DFT results

## tetragonal Rb2ThTi2O7 in I4/mmm
DFT-r2SCAN results
energy of formation: -3.17 eV/atom

## orthorhombic Cs2Ag2SiTe4 in Ibam
r2SCAN+rVV10 results
energy of formation: -0.61 eV/atom

## trigonal Hg3InAsSF4 in P3m1
DFT-r2SCAN results
energy of formation: -1.42 eV/atom

## triclinic CaMgMo6S8 in P1
DFT-r2SCAN results
energy of formation: -1.08 eV/atom

## SrB6C15N3 in P-6
DFT-r2SCAN results
energy of formation: -0.34 eV/atom

## CaCu3Zn3N in I4/mmm
DFT-r2SCAN results
energy of formation: -0.27 eV/atom

## Sr2La2CoFeO8 in Amm2
DFT-HSE06 results
energy of formation: -2.67 eV/atom

## rock-salt magnesium oxide
r2SCAN+U results
energy of formation: -3.05 eV/atom
experiment: formation enthalpy -601.7 kJ/mol (298 K, Kubaschewski thermochemical tables)